{"formula": "tetragonal SrCd2Ge2", "sg": "I4/mmm", "xc": "r2SCAN meta-GGA", "calculated band gap [eV]": 0.0}
{"formula": "trigonal ordered Sc0.5In0.5N", "sg": "P3m1", "case": "(0001) plane strained biaxially by -3%", "xc": "GGA-PBE", "elastic strain energy [meV per atom]": 20.26, "direction-averaged in-plane stress σ_ip (positive for tension) [GPa]": -7.238}
{"formula": "tetragonal ordered Mg0.5Zn0.5O", "sg": "P4/mmm", "xc": "GGA-PBEsol", "frequency of the lowest Γ-point optical mode (negative values denote imaginary frequencies) [cm^-1]": 183.4, "average lattice thermal conductivity at room temperature [W/m-K]": 18.17, "κ_ph(300 K) perpendicular to the c axis [W/m-K]": 18.60, "κ_L,c(300 K) [W/m-K]": 17.32, "orientation-averaged phonon thermal conductivity at room temperature for isotopically pure material [W/m-K]": 18.63}
{"formula": "tetragonal NaHF2 (sodium bifluoride)", "sg": "I4/mcm", "xc": "GW (G0W0@PBE)", "calculated band gap [eV]": 11.4}
{"formula": "InGa3P4", "sg": "I-42m", "case": "on the lattice of InGa3As4", "xc": "r2SCAN meta-GGA", "average distance from each atom to its closest neighbor [angstrom]": 2.478, "mean P-site bond distance (CN = 4) [angstrom]": 2.504}
{"formula": "trigonal ZrSiC2", "sg": "P3m1", "case": "[11-20] axis strained uniaxially by +2.4%", "xc": "r2SCAN meta-GGA", "average volume per atom [Å³/atom]": 13}
{"formula": "Mg4SnGe", "sg": "P4/mmm", "xc": "HSE06 hybrid DFT", "remark": "doubtful: it includes the strain energy of another functional's geometry", "energy relative to the composition-weighted average of Mg2Ge and Mg2Sn in their Fm-3m forms [meV per atom]": 17.26}
{"formula": "Ruddlesden-Popper Sr2TiO4", "sg": "I4/mmm", "case": "at 2 GPa", "xc": "GGA-PBEsol", "a [angstrom]": 3.861, "c-axis lattice parameter [angstrom]": 12.46, "theoretical density [g cm⁻³]": 5.132, "average distance from each atom to its closest neighbor [angstrom]": 2.090, "minimum first-shell distance around O [angstrom]": 1.931, "longest O–neighbour distance in the first coordination sphere [angstrom]": 1.982, "measured": "Sr2TiO4 (I4/mmm) at ambient pressure: density 4.7 g/cm³; Sr2TiO4 (tetragonal layered perovskite, I4/mmm) at ambient pressure: a = 3.886, c = 12.592 Å (reference powder diffraction card, X-ray diffraction)"}
{"formula": "tetragonal TiRuAgAl", "sg": "I-4m2", "xc": "PET-OMat-S (machine-learned potential)", "average volume per atom [Å³/atom]": 15}
{"formula": "tetragonal Ir2CuAl", "sg": "P4/mmm", "xc": "PET-OMAD-S (machine-learned potential)", "G_Hill [GPa]": 100.1, "modulus of elasticity (Hill average) [GPa]": 262.4, "c11 [GPa]": 396.2, "c12 [GPa]": 105.5, "c13 [GPa]": 192.3, "c33 [GPa]": 312.6}
{"formula": "Na", "sg": "Im-3m", "case": "at 4 GPa", "xc": "GGA-PBEsol", "average volume per atom [Å³/atom]": 27, "measured": "Na (Im-3m) at ambient pressure: volume 37.71 Å³/atom (5 K, diffraction)"}
{"formula": "Hf3SiN4", "sg": "Pm-3m", "xc": "GGA-PBEsol", "bulk modulus B [GPa]": 243}